chalcopyrite AgFeSe2 in No. 122 was studied in r2SCAN0, where its a equals 5.972 angstrom and its lattice parameter c equals 11.000 angstrom.

dimanganese silicate (Mn2SiO4) in No. 62 was studied in SCAN, where its m_spin(Mn) equals 4.21 μB. Experiment gives it an ordered moment of 4.33 μB (tephroite, single crystal, for Mn, 20 K, M2 site, antiferromagnetic component, in applied magnetic field, polarized neutron diffraction).

RbCuZrS3 in No. 63 (with r2SCAN cell and atomic positions) was studied in an optimally tuned hybrid with spin-orbit coupling, where its computed smallest direct gap equals 1.84 eV. In the lab, it shows a band gap of 1.44 eV (diffuse reflectance).

Within revPBE, La3Si2 in No. 127 is found to have a total magnetic moment per atom of 0.0 μB/atom.

Within vdW-DF-cx, rutile-type ruthenia is found to have a formation enthalpy of -1.1 eV/atom. Measurements on it find a formation enthalpy of -304.6 kJ/mol (298 K).

Within r2SCANh, matlockite-type barium chlorofluoride in No. 129 is found to have a computed smallest direct gap of 6.72 eV.

Within BLYP, monoclinic lead(II) chromate is found to have a B0 of 19 GPa. In the lab, it shows a bulk modulus of 57 GPa (powder, 295 K, X-ray diffraction in a diamond cell).

elemental thallium (Tl) in No. 194 was studied in BLYP, where its V/N equals 36 Å³ per atom. Experiment gives it a volume of 28.57 Å³/atom (297 K, diffraction).

t-sodium tetrathiophosphate was studied in r2SCAN meta-GGA (remark: the highest polar mode's), where its long-wavelength transverse optical (TO) phonon frequency equals 556 cm-1.

Within r2SCAN0, skutterudite cobalt triantimonide (with r2SCAN cell and atomic positions) is found to have a computed smallest direct gap of 1.58 eV. Experimentally, it has a band gap of 0.23 eV (skutterudite).

Within revPBE+D3, stannite copper cobalt tin sulphide (remark: D3 may have made this false; without LO-TO splitting) is found to have a highest phonon wavenumber at q = 0 (without LO–TO splitting) of 352 cm-1.

Within revPBE, rock-salt strontium monosulfide is found to have a formation enthalpy of -2.1 eV/atom. Measurements on it find a formation enthalpy of -452.3 kJ/mol, or -2.344 eV/atom (298 K).

FeB-type YNi was studied in r2SCANh, where its formation enthalpy equals -0.4 eV/atom.

Within B3LYP, manganous iodide (MnI2) in No. 164 (structure optimized with r2SCAN+rVV10+U) (remark: it relaxed far from the starting structure) is found to have a computed smallest direct gap of 3.56 eV. Experiment gives MnI2 (P-3m1) a band gap of 4.4 eV (film, 1 layer, scanning tunnelling microscopy and spectroscopy).

Within vdW-DF2, hcp elemental magnesium in No. 194 is found to have a B0 of 32 GPa. As measured, it has a bulk modulus of 36.9 GPa (extrapolated to 0 K).

Within G0W0@PBE, Rb2CuVS4 in Fddd (on the r2SCAN+rVV10 structure) is found to have a computed bandgap of 2.6 eV.

Li2In2SiSe6 in Cc (on the r2SCAN+rVV10 structure) was studied in QSGW with the vertex, where its computed smallest direct gap equals 3.23 eV. When Li2In2SiSe6 (Cc) is measured, the band gap is 2.54 eV (powder).

Within r2SCAN-L, AgBiP2Se6 in No. 148 is found to have a formation enthalpy of -0.2 eV/atom.

CrF2 in P21/c was studied in optB88-vdW (remark: in its own antiferromagnetic order), where its total magnetic moment per atom equals 0.0 μB/atom.

Within r2SCAN0, zinc-blende aluminum monophosphide in No. 216 is found to have an ion-clamped dielectric constant of 6.82. As measured, it has an electronic permittivity of 7.54.

Within BEEF-vdW, Co3S4 in Fd-3m is found to have an a of 9.461 angstrom. In experiments on it, a = 9.4 Å (spinel).

Within r2SCAN, Reuss's bound at 300 K, ZrB12 in Fm-3m is found to have a B0 of 229 GPa. In experiments on ZrB12 (Fm-3m), the bulk modulus is 234 GPa (from elastic constants measured at low temperature).

Eu2ZnGe2OS6 in No. 113 was studied in HSEsol, where its m_spin(Eu) equals 6.86 μB.

zircon-type yttrium chromate(V) was studied in r2SCAN+rVV10, where its m_spin(Cr) equals 0.80 μB.

Within DFT (PBEsol), D022 VNi3 in I4/mmm is found to have a m_spin(V) of 0.00 μB and a m_spin(Ni) of 0.00 μB.

LiCa3OsO6 in No. 167 was studied in r2SCAN0 (remark: in its own antiferromagnetic order), where its total magnetic moment per atom equals 0.0 μB/atom.

Within DFT (PBEsol), Fe2CoGa in No. 216 is found to have an a of 5.637 angstrom.

Li2SO4·H2O in No. 4 was studied in r2SCAN meta-GGA, where its cohesive energy equals 4.22 eV/atom.

Within HSE06+D3, calcium metastannate (CaSnO3) in No. 62 is found to have a formation enthalpy of -2.5 eV/atom.

Within LAK, CoBr2 in P-3m1 is found to have a m_spin(Co) of 2.63 μB. When it is measured, the ordered moment is 2.8 μB (hexagonal, for Co, neutron diffraction).

Within PBE0, B2 caesium iodide is found to have an effective isotropic shear modulus μ of 5.99 GPa, an E_iso of 15.0 GPa, an isotropic Poisson's ratio of 0.252, a stiffness matrix element C11 of 21.9 GPa, a stiffness matrix element C12 of 4.2 GPa and a stiffness matrix element C13 of 4.2 GPa. Experimentally, it has a shear modulus of 7.28 GPa (CsCl type, 295 K, Hill average of measured single-crystal constants, ultrasonic pulse), a Young's modulus of 18 GPa, a Poisson's ratio of 0.26 (CsCl type), a C11 of 24.6 GPa (B2, single crystal, 298 K) and a C12 of 6.61 GPa (CsCl type, single crystal, 298 K).

Within r2SCAN0, tritantalum pentanitride (Ta3N5) in No. 63 (remark: the highest of several in any direction) is found to have a zone-center LO phonon frequency of 1000 cm-1.